With DFT-PBEsol, we obtain for YSc2GaN4 [R3m, #160] an atomic volume of 11.5 A^3/atom. Calculations on Ca6Mg2CuAg3 [I4mm, #107] with r2SCAN+SOC yield an atomic volume of 26.6 A^3/atom. Calculations on YScO3 [Imma] (at 5 GPa) with vdW-DF3-opt1 yield an atomic volume of 12.0 A^3/atom. With TPSS, we obtain for Mg2PdNi [P4/mmm] an atomic volume of 14.9 A^3/atom. Calculations on YAuIn [P-62m, #189] with DFT-PBEsol yield an atomic volume of 22.2 A^3/atom. When it is measured, the volume is 22.24 Å³/atom (diffraction). With DFT-PBEsol, we obtain for BeZnSe2 [Pmn21] an atomic volume of 19.4 A^3/atom. Calculations on CaLaSi2 [Pmc21, #26] with SOGGA yield an atomic volume of 23.7 A^3/atom. With EAM (force field), we obtain for ZrNi6Al [P4/mmm] (+1.5% biaxial strain in the (110) plane) an atomic volume of 12.7 A^3/atom. With PET-MAD-S 1.6 (machine-learned potential), we obtain for IrBiSe [P213] an atomic volume of 21.3 A^3/atom. Calculations on SrGeCl [R-3m] with DFT-r2SCAN yield an atomic volume of 28.6 A^3/atom. Calculations on chalcopyrite CdSnAs2 (+3% uniaxial strain along [110]) with DFT-PBEsol yield an atomic volume of 28.3 A^3/atom. Calculations on AgCdICl2 [Cm, #8] with DFT (LDA) yield an atomic volume of 27.5 A^3/atom. Calculations on InGaB3Sb5 [Cm] with DFT-PBEsol yield an atomic volume of 22.5 A^3/atom. Calculations on Mg3ZrTi2Pd6 [Immm, #71] with DFT-HSE06 yield an atomic volume of 16.2 A^3/atom. With DFT-r2SCAN, we obtain for AlBNP [P3m1] an atomic volume of 11.4 A^3/atom. Calculations on Mg2Hg2ZnS5 [R3m] (-2.25% biaxial strain in the (11-20) plane) with DFT-HSE06 yield an atomic volume of 22.9 A^3/atom. With SevenNet-0 (machine-learned potential), we obtain for Hf2N [I41/amd] an atomic volume of 15.9 A^3/atom. Calculations on Pb2MgSnTe4 [P4mm, #99] with DFT-HSE06 yield an atomic volume of 32.1 A^3/atom. With rMS-RPBEl, we obtain for CaGeIn4O8 [R3m, #160] an atomic volume of 14.4 A^3/atom. Calculations on TiZr2Ag [Cmmm] with DFT-HSE06 yield an atomic volume of 20.2 A^3/atom. Calculations on BaSrCuGa [R3m, #160] with DFT-r2SCAN yield an atomic volume of 36.0 A^3/atom. With PBEsol+SOC, we obtain for LaAlH6 [Fm-3m, #225] an atomic volume of 15.8 A^3/atom. With PET-OMat-S (machine-learned potential), we obtain for WPt3 [P63/mmc, #194] an atomic volume of 15.6 A^3/atom. With DFT-r2SCAN, we obtain for Tl4As3Bi [Amm2, #38] an atomic volume of 33.3 A^3/atom.